{"compound": "Pb3SnSSe3", "space_group": "P1", "system": "neutral Se-on-Sn antisite, 32-atom cell", "method": "LDA", "remark": "doubtful: the cells may differ in a second way, such as a distortion that only some of them made, so their differences needn't come from the stated change", "calculated gap between filled and empty levels [eV]": 0.138}
{"compound": "Si6CGe5", "space_group": "C222, orthorhombic", "system": "Ga atom occupying a Si lattice site (Ga(Si)) (next to 1 C), 1 of 12 replaced", "method": "r²SCAN+rVV10", "calculated gap between filled and empty levels [eV]": 0.000}
{"compound": "ZnTe", "space_group": "F-43m", "system": "Ir substituting for Zn, 1 in 16", "method": "r²SCAN+rVV10", "calculated gap between filled and empty levels [eV]": 0.461}
{"compound": "TiPt3SSe7", "space_group": "Cm, monoclinic", "system": "neutral Pt vacancy defect (Vac(Pt)) (site 1 of 3), simulation box of 24 atoms", "method": "HSE06+D3(BJ)", "calculated gap between filled and empty levels [eV]": 0.037}
{"compound": "Mo2RuTe4", "space_group": "P1", "system": "neutral Ru vacancy (site 2 of 2), 28-atom cell", "method": "r2SCAN", "calculated gap between filled and empty levels [eV]": 0.000}
{"compound": "MgMoO4", "space_group": "C2/c", "system": "F substituting for O (2-fold site), 1 in 24", "method": "DSH", "calculated gap between filled and empty levels [eV]": 3.965, "net spin moment of the cell [μB]": 1, "largest spin moment on one atom [μB]": 0.542}
{"compound": "Na4FeO3", "space_group": "Cc, monoclinic", "system": "neutral Fe interstitial (Fe(i)), simulation box of 48 atoms", "method": "HSE06", "calculated gap between filled and empty levels [eV]": 0.547, "net spin moment of the cell [μB]": 26, "largest spin moment on one atom [μB]": 3.552}
{"compound": "SrZn2P2", "space_group": "I4/mmm, tetragonal", "method": "LDA", "calculated gap between filled and empty levels [eV]": 0.082}
{"compound": "Sn7Ge9", "space_group": "P3m1, trigonal", "method": "HSE06", "calculated gap between filled and empty levels [eV]": 0.042}
{"compound": "α-Bi2Te3", "system": "Ru atom occupying a Bi lattice site (Ru(Bi)), 1 of 14 replaced", "observed": "undoped Bi2Te3 (rhombohedral tetradymite, R-3m): band gap 0.15 eV (spectroscopy)", "method": "LDA", "calculated gap between filled and empty levels [eV]": 0.000, "calculated widest gap near the Fermi level [eV]": 0.213}
{"compound": "Sn5Ge7", "space_group": "P3m1, trigonal", "method": "r²SCAN0", "calculated gap between filled and empty levels [eV]": 0.169}
{"compound": "KNiAu3C6N6", "space_group": "P312, trigonal", "system": "B atom occupying a C lattice site (B(C)), 1 of 12 replaced", "method": "DD-RSH-CAM", "calculated gap between filled and empty levels [eV]": 2.606, "net spin moment of the cell [μB]": 3, "largest spin moment on one atom [μB]": 1.867}